crystal	space group	system	method	remark	result	lab value
tetragonal ZrNbIn	I4mm, no. 107	-	HSE	-	min. optical phonon freq. at Γ (imag. as negative) 159.5 cm-1	-
Heusler MnCo2Ge	-	under uniaxial strain of +0.8% in the [111] direction	OFR2	-	DOS near EF (about ±0.2 eV) 0.319 states/eV per atom; mean magnitude of the group velocity on the Fermi surface 5.112 10⁵ m/s; DOS spin polarization near EF 97.17 %; maximum local spin moment 3.082 Bohr magnetons; strain-induced change in total energy 0.645 meV/atom; σ_uniaxial (tensile > 0) 2.809 GPa	unstrained MnCo2Ge (L21, Fm-3m): ordered moment 3.6 μB (for Mn)
tetragonal ordered GaP0.5As0.25Sb0.25	I-42m, no. 121	-	rMGGAC	-	direction-averaged hole mass mh (harmonic mean) 0.220 m_e	-
monoclinic HfSi2Ge3N8	C2/m, no. 12	-	WC	doubtful: it includes the strain energy of another functional's geometry	E_mix (ref. Si3Ge3N8 and Hf3Ge3N8, both R-3m) 108.5 meV/atom	-
tetragonal CaTaIr2Al	I-4m2, no. 119	-	HSE12s	without LO-TO splitting	highest optical phonon frequency at Γ 334 cm-1	-
monoclinic BaSr3Li3AgAs4	Cm, no. 8	-	r²SCAN	-	atomic volume 24.9 Å³/atom	-
Pt2Si	I4/mmm	+2% uniaxial strain along [001]	r²SCAN	-	min. optical phonon freq. at Γ (imag. as negative) 124.6 cm-1; phonon resistivity ρph perpendicular to c at T = 300 K 4.668 μΩ-cm; phonon-induced electrical resistivity in the c direction at 300 K 3.447 μΩ-cm; electron-phonon mass enhancement parameter λ 0.248; electron mean free path at 300 K 34.36 nm	Pt2Si (I4/mmm): resistivity 35.2 μΩ cm (film, 295 K, four-point probe)
trigonal ordered In0.25Al0.75P0.75Sb0.25	P3m1, no. 156	in the unit cell of InAl3P3As	HSE	-	calculated band gap 0.92 eV	-
FeB-type TiSi	Pnma	+0.8% biaxial strain in the (100) plane	GGA-PBEsol	-	min. optical phonon freq. at Γ (imag. as negative) 168.9 cm-1	-
orthorhombic ordered Ga0.75Al0.25As	Amm2, no. 38	-	GGA-PBEsol	-	E_form -0.34 eV/atom	-
thortveitite-type Sc2Ge2O7	C2/m	+1.5% biaxial strain in the (100) plane	MACE-MPA-0 (machine-learned potential)	-	strain-induced change in total energy 3.434 meV/atom; average in-plane stress (tensile positive) 2.823 GPa	-
Ag2GaAlSe4	I-4	-	GGA-PBEsol	-	bulk modulus K 61 GPa	-